Computed values

TiHfO4 in Cmmm, +1.6% biaxial strain in the (001) plane | GW (G0W0 from PBE) | computed energy band gap 3.71 eV [expt.: TiHfO4 (orthorhombic, Pbcn): optical gap = 3.42 eV (film, annealed, indirect allowed transition, XPS Hf:Ti 0.38:0.62, optical absorption)]
ScGa4AlN6 in P3m1 | PET-OMAD-S (machine-learned potential) | formation enthalpy -0.91 eV per atom
GeS in R3m | rev-vdW-DF2 | energy relative to the rock-salt phase -11.33 meV per atom
BaCu3O4 in Cmmm, +3% biaxial strain in the (001) plane, other dimensions held | r2SCAN+D3(BJ) | N(E) within ~0.2 eV of EF 0.393 states/eV per atom
SnO2 in P4_2/nmc | LDA | computed energy band gap 0.73 eV [expt.: SnO2 (rutile, P42/mnm): band gap = 3.8 eV (powder, UV-vis-NIR diffuse reflectance)]
Sc4AlGaN6 in C2/m, +0.8% isotropic strain within the (001) plane | PET-OMat-S (machine-learned potential) | strain-induced change in total energy 1.983 meV per atom | direction-averaged in-plane stress σip (positive for tension) 3.639 GPa
Co3Mn4O6F6 in I-43m | PBE+U | largest atomic spin magnetic moment 4.390 μ_B
Ag3In in P-3m1, -1.2% isotropic strain within the (0001) plane | PBEsol | lowest optical phonon frequency at Γ (imaginary shown as negative) 48.87 cm-1
AlB4N5 in R3m | r2SCAN+D4 | hole eff. mass (directional harmonic avg.) 0.957 m0
RuIr3Ni2Si3 in P3m1 | MACE-MPA-0 (machine-learned potential) | lowest optical phonon frequency at Γ (imaginary shown as negative) 38.74 cm-1
Sr2HfTiO6 in P4/mmm, 9 GPa | PET-OMAD-S (machine-learned potential) | mean atomic volume 12.2 Å^3/atom
Ni2PAs in P-6m2, +1% biaxial strain in the (0001) plane | PBEsol | mean atomic volume 13.1 Å^3/atom